Simulation summary

Compound	Space group	Case	Theory	Remark	Volume [Å³ per atom]	observed
VTe	Cmcm	-	DFT (PBEsol)	-	21	VTe (P63/mmc): volume 20.61 Å³/atom (diffraction)
tetragonal calcium titanium trioxide	-	-4.5% biaxial strain parallel to (001)	r2SCAN meta-GGA	-	11	unstrained CaTiO3 (I4/mcm): volume 11.76 Å³/atom (298 K, diffraction)
CuSn2Te3	Immm	+1.2% axial strain in the [100] direction	r2SCAN meta-GGA	-	28	-
AuHgS	Cmcm	-	PET-OMAD-S (machine-learned potential)	doubtful: it relaxed to a cell whose proportions differ from the given one's by over 8%	24	-
La3Au3Sb4	I-43d	-	DFT (PBEsol)	-	26	-
strontium hafnium oxide	P63/mmc	-	r2SCAN meta-GGA	-	14	-
tetracobalt nitride	Pm-3m	-1% axial strain in the [001] direction	SCAN	-	10	-
Sr2In3GaO8	R-3m	-	DFT (PBEsol)	-	14	-
zinc monosulfide	P3m1	-	PET-OMat-S (machine-learned potential)	-	20	ZnS (8-layer polytype, P63mc): volume 19.71 Å³/atom (diffraction)
CoPdNi6	P-6m2	-	DFT (PBEsol)	-	11	-
Mg2FePtO6	R-3	-	SevenNet-0 (machine-learned potential)	-	11	-
ordered TiAuAl0.5In0.5	P-4m2	-	DFT-LDA	-	19	-
Ti3Ru	Fm-3m	-	DFT-LDA	doubtful	15	-
Ti2MoCo	Fm-3m	-	r2SCAN meta-GGA	-	14	-
NbCu3Al	Cmcm	-0.75% axial strain in the [001] direction	DFT (PBEsol)	-	13	-
IrTe6Br3	R-3c	-0.75% axial strain in the [0001] direction	r²SCAN+rVV10	-	31	-
Sc2RuCu	Fm-3m	-	HSE06 hybrid DFT	-	17	-
NbW4Mo2	Cm	+3% biaxial strain in the (001) plane	SevenNet-0 (machine-learned potential)	-	17	-
Ti2FeIr2CuGa2	P-4m2	-1.5% biaxial strain parallel to (001)	r2SCAN meta-GGA	doubtful	14	-
RhCu3Al6	P3m1	-	PET-OMat-S (machine-learned potential)	-	15	-
BaAl2SnO6	P4/mmm	at 4 GPa	rigid-ion Morse (force field)	-	11	-
wurtzite magnesium telluride	-	-4.5% axial strain in the [11-20] direction	HSE06 hybrid DFT	-	33	unstrained MgTe (P63mc): volume 33.00 Å³/atom (diffraction)
In4S2Se3Te	Pm	-	PET-MAD-S 1.6+D3(BJ) (machine-learned potential)	-	26	-
L12 TiCo3	-	+1.6% axial strain in the [111] direction	EAM (force field)	-	13	unstrained TiCo3 (Pm-3m): volume 11.38 Å³/atom (diffraction)